DFT results

Task: estimate the GW (G₀W₀@r²SCAN) result for rhombohedral Ga4Ca2SO7 [R3m, no. 160].
Answer: computed VBM–CBM gap 3.94 eV

Task: estimate the HSE06 result for tetragonal W2YSi2C [P4/mmm, no. 123].
Answer: computed VBM–CBM gap 0.00 eV

Q: What does evGW0@r²SCAN give for monoclinic indium orthoniobate (InNbO4) [P2/c, no. 13]?
A: The computed VBM–CBM gap is 5.16 eV.

Q: What does DD-r²SCANH give for monoclinic Sc3Rb3Te4Se2 [C2/m, no. 12]?
A: The computed VBM–CBM gap is 2.20 eV.

Q: What does HSE06 give for monoclinic Pt2SnTiSe8 [P2/m, no. 10]?
A: The computed VBM–CBM gap is 0.55 eV.

Q: What does r2SCAN give for tetragonal TiBaN2 [I-42d, no. 122] (at p = 10 GPa)?
A: The computed VBM–CBM gap is 2.19 eV.

Q: What does B1WC give for rhombohedral Bi2Se2Te [R3m, no. 160]?
A: The computed VBM–CBM gap is 0.86 eV.
As measured, Bi2Se2Te (alloy, R-3m) has a band gap of 0.25 eV (ARPES at 10-80 K).

Q: What does GW (G₀W₀@HSE06) give for Al2S2Te [I41md]?
A: The computed VBM–CBM gap is 4.35 eV.